Simulation summary

CaC2-type LuC₂ in I4/mmm, No. 139 was studied in r2SCAN+D4, where its formation energy per atom equals -0.32 eV atom⁻¹. Experimentally, it has a formation enthalpy of -117 kJ/mol (298 K).
Within DFT-HSE06, α-Mg₂SiO₄ is found to have a formation energy per atom of -2.93 eV atom⁻¹. When it is measured, the formation enthalpy is -2177 kJ/mol (298 K, Kubaschewski's thermochemical tables).
rock salt YbSe was studied in DFT-PBEsol, where its formation energy per atom equals -1.99 eV atom⁻¹. In experiments on it, the formation enthalpy is -443.9 kJ/mol, or -2.3 eV/atom (298 K, mean of second and third law, EuSe thermal functions used, Knudsen weight loss).
YbAgGe in P-62m was studied in r2SCAN+D3, where its formation energy per atom equals -0.59 eV atom⁻¹.
Within DFT-HSE06, cubic RbMnF₃ is found to have a formation energy per atom of -2.94 eV atom⁻¹.
Within optB88-vdW, löllingite-type RuAs₂ is found to have a formation energy per atom of -0.36 eV atom⁻¹.
NH4Cl in P-43m was studied in SCAN, where its formation energy per atom equals -0.68 eV atom⁻¹. When NH4Cl (sal ammoniac, Pm-3m) is measured, the formation enthalpy is -75.15 kcal/mol.
PbSiO3 in P2/c was studied in DFT-PBEsol, where its formation energy per atom equals -2.21 eV atom⁻¹. In the lab, it shows a formation enthalpy of -273.83 kcal/mol (alamosite).
Within SCAN, KV4O10 in Cmcm is found to have a formation energy per atom of -2.59 eV atom⁻¹.
Within BLYP, berthierite (FeSb2S4) in Pnma (remark: it relaxed far from the starting structure) is found to have a formation energy per atom of -0.23 eV atom⁻¹. Experiment gives it a formation enthalpy of -256.2 kJ/mol, or -0.3793 eV/atom (298.15 K, critical compilation of equilibrium and calorimetric data).
Within LAK, tetragonal gamma-LiAlO₂ is found to have a formation energy per atom of -2.97 eV atom⁻¹. Measurements on it find a formation enthalpy of -1190 kJ/mol (298 K, Kubaschewski's thermochemical tables).
Heusler Ru2MnGa in Fm-3m was studied in optB88-vdW, where its formation energy per atom equals -0.22 eV atom⁻¹.
Ag₂VI₃O₁₁ in Pbca, No. 61 was studied in B3LYP, where its formation energy per atom equals -0.65 eV atom⁻¹.
Within r2SCAN+D4, WB₄ in P6₃/mmc, No. 194 is found to have a formation energy per atom of -0.26 eV atom⁻¹.
Within DFT (LDA), δ-Y2S3 in P21/m is found to have a formation energy per atom of -2.20 eV atom⁻¹. Measurements on it find a formation enthalpy of -1180 kJ/mol (298 K).
Within RPBE, B2 TiOs in Pm-3m is found to have a formation energy per atom of -0.69 eV atom⁻¹.
Within DFT-r2SCAN, NbN in Fm-3m is found to have a formation energy per atom of -1.11 eV atom⁻¹. In the lab, NbN (hexagonal) shows a formation enthalpy of -55.9 kcal/mol (298 K).
Cs₂MgGe₃Se₈ in P2₁2₁2₁, No. 19 was studied in HSE06+D3, where its formation energy per atom equals -0.84 eV atom⁻¹.
CsVO₃ in Pbcm, No. 57 was studied in r2SCAN+D4, where its formation energy per atom equals -2.58 eV atom⁻¹.
Within B3LYP, Cs3Nb2AsSe11 in Cc is found to have a formation energy per atom of -0.89 eV atom⁻¹.
zinc blende CdTe in F-43m, No. 216 was studied in optB86b-vdW, where its formation energy per atom equals -0.37 eV atom⁻¹. In the lab, it shows a formation enthalpy of -92.5 kJ/mol (single crystal, 298 K).
Tl₂Te₃ in Cc, No. 9 was studied in DFT-r2SCAN, where its formation energy per atom equals -0.21 eV atom⁻¹. Experiment gives Tl2Te3 (C2/c) a formation enthalpy of -90.2 kJ/mol, or -0.187 eV per atom (at 298 K, by electromotive force measurements).
Within DFT-r2SCAN, 3C-SiC in F-43m is found to have a formation energy per atom of -0.30 eV atom⁻¹. In the lab, it shows a formation enthalpy of -65.3 kJ/mol, or -0.338 eV/atom (β, cubic, 298 K).
perovskite KZnF3 in Pm-3m was studied in HSEsol, where its formation energy per atom equals -2.73 eV atom⁻¹.
orthorhombic GdScO₃ was studied in vdW-DF-cx, where its formation energy per atom equals -3.68 eV atom⁻¹.
tetragonal Nb₅Ge₃ was studied in B3LYP, where its formation energy per atom equals -0.45 eV atom⁻¹.
Within optB88-vdW, L12 ErPt₃ is found to have a formation energy per atom of -1.11 eV atom⁻¹. Experiment gives ErPt3 (Pm-3m) a formation enthalpy of -370 kJ/mol (give or take 0.019, by direct synthesis calorimetry).
Within PBE0, Zn₄Si₂O₇(OH)₂·H₂O in Imm2, No. 44 is found to have a formation energy per atom of -1.84 eV atom⁻¹. Experimentally, it has a formation enthalpy of -3865 kJ/mol for Zn4Si2H4O10 (298.15 K, melt solution calorimetry).
defect chalcopyrite CdIn₂Te₄ was studied in rVV10, where its formation energy per atom equals -0.33 eV atom⁻¹.
CuInTe2 in I-42d was studied in AM05, where its formation energy per atom equals -0.23 eV atom⁻¹. Measurements on CuInTe2 (I-42d) find a formation enthalpy of -107.1 kJ/mol.
Within MS2, σ-Ta₂Al in P4₂/mnm, No. 136 is found to have a formation energy per atom of -0.24 eV atom⁻¹. In the lab, it shows a formation enthalpy of -34.2 kJ/mol, or -0.118 eV/atom (298 K, Knudsen effusion mass spectrometry).
Laves phase CsBi₂ was studied in optB88-vdW, where its formation energy per atom equals -0.42 eV atom⁻¹.